DFT results

Within DFT (r2SCAN), GeSiO3 [#148] is found to have a calculated minimum direct energy gap of 4.288 eV.
ordered Cd0.25Mg0.75O [#166] was studied in hybrid DFT (HSE06), where its calculated minimum direct energy gap equals 4.030 eV.
In experiments on Cd0.25Zn0.75Se (alloy, F-43m), the band gap is 2.46 eV (film, 15 K, photoluminescence). ordered Cd0.25Zn0.75Se [#156] (fixed CdZn3S4 cell) was studied in hybrid DFT (HSE06), where its calculated minimum direct energy gap equals 2.371 eV.
GaBr2I [P63/mmc] (-1.5% biaxial strain in the (11-20) plane, other dimensions held) was studied in DFT (r2SCAN), where its calculated minimum direct energy gap equals 1.394 eV.